DFT results

Task: estimate the r2SCAN+U result for Pb2CrWO6 [I4mm, no. 107].
Answer: ΔHf -1.87 eV per atom

Task: estimate the r2SCAN+rVV10 result for Rb2SiBrF5 [P4/nmm, no. 129].
Answer: ΔHf -3.09 eV per atom

Q: What does r2SCAN+rVV10 give for BaCdSn2Se6 [P1, no. 1]?
A: The ΔHf is -0.87 eV per atom.

Q: What does DFT (r2SCAN) give for FeIr [Pm-3m, no. 221]?
A: The ΔHf is -0.20 eV per atom.

Q: What does r2SCAN+rVV10 give for GdO(NO3) [Aem2]?
A: The ΔHf is -1.82 eV per atom.

Q: What does r2SCAN+rVV10 give for Ac2O2(NO3)I [P4bm]?
A: The ΔHf is -2.29 eV per atom.

Task: estimate the r2SCAN+D4 result for IrO(OH) [Pmn21].
Answer: ΔHf -0.83 eV per atom

Q: What does r2SCAN+rVV10 give for NaMnAs [Pnma, no. 62]?
A: The ΔHf is -0.60 eV per atom.

Q: What does r2SCAN+rVV10 give for UO2(SeO3) [P2_1/m, no. 11]?
A: The ΔHf is -2.23 eV per atom.
As measured, it has a formation enthalpy of -1520 kJ/mol (298.15 K, National Bureau of Standards evaluation of thermochemical measurements).

Task: estimate the r2SCAN+U+rVV10 result for KFeBr4 [I-42m, no. 121].
Answer: ΔHf -1.11 eV per atom

Q: What does DFT (PBE) give for Li8SnB [I4/mmm, no. 139]?
A: The ΔHf is -0.10 eV per atom.

Task: estimate the DFT (r2SCAN) result for NiTi3Te6 [P-31c, no. 163] (no spin).
Answer: ΔHf -0.70 eV per atom

Task: estimate the hybrid DFT (HSE06) result for elpasolite Rb2KGaF6.
Answer: ΔHf -2.93 eV per atom

Q: What does DFT (PBE) give for Tm2NiGe6 [Amm2, no. 38]?
A: The ΔHf is -0.49 eV per atom.

Q: What does DFT (PBE) give for Mn2CoGa [P4/mmm, no. 123]?
A: The ΔHf is -0.06 eV per atom.

Task: estimate the r2SCAN+rVV10 result for LiMgPS4 [I-4, no. 82].
Answer: ΔHf -0.98 eV per atom

Q: What does DFT (r2SCAN) give for LiTlAlF6 [P-31c]?
A: The ΔHf is -3.03 eV per atom.

Q: What does DFT (PBE) give for CsTlBa2I6 [R3, no. 146]?
A: The ΔHf is -1.53 eV per atom.

Q: What does DFT (r2SCAN) give for RbPt3Hg4Bi [P6/mmm, no. 191]?
A: The ΔHf is -0.16 eV per atom.

Task: estimate the DFT (r2SCAN) result for LaCd3Bi3 [Cm, no. 8].
Answer: ΔHf -0.35 eV per atom

Q: What does hybrid DFT (HSE06) give for SrSnN2 [I-42d, no. 122]?
A: The ΔHf is -0.32 eV per atom.

Task: estimate the DFT (r2SCAN) result for BaMo2As2 [I4/mmm, no. 139].
Answer: ΔHf -0.62 eV per atom

Q: What does DFT (r2SCAN) give for Sr(IO3)2 [C2/c, no. 15]?
A: The ΔHf is -1.09 eV per atom.
Measurements on Sr(IO3)2 (P-1) find a formation enthalpy of -1019.2 kJ/mol (298 K).

Q: What does DFT (r2SCAN) give for Fe2O(AsO4) [I41/amd]?
A: The ΔHf is -1.48 eV per atom.

Q: What does DFT (r2SCAN) give for Na6Si2O6(O2) [P1, no. 1]?
A: The ΔHf is -2.17 eV per atom.

Q: What does DFT (r2SCAN) give for LaNi2Ge [P6_3/mmc, no. 194]?
A: The ΔHf is -0.56 eV per atom.

Q: What does DFT (PBE) give for La2Au2Sn [P4/mbm]?
A: The ΔHf is -0.86 eV per atom.

Q: What does DFT (PBEsol) give for Tl3Au4Te3 [P21/m]?
A: The ΔHf is -0.12 eV per atom.

Q: What does DFT (r2SCAN) give for EuCu4Al8 [I4/mmm, no. 139]?
A: The ΔHf is -0.32 eV per atom.

Q: What does DFT (r2SCAN) give for rock-salt InN [Fm-3m, no. 225]?
A: The ΔHf is 0.07 eV per atom.
Measurements on InN (P63mc) find a formation enthalpy of -4.2 kcal/mol (298 K).

Task: estimate the DFT (r2SCAN) result for YCo4Cu [P-3m1, no. 164].
Answer: ΔHf -0.04 eV per atom

Q: What does DFT (PBE) give for LiNd2WO6 [P21/c]?
A: The ΔHf is -2.73 eV per atom.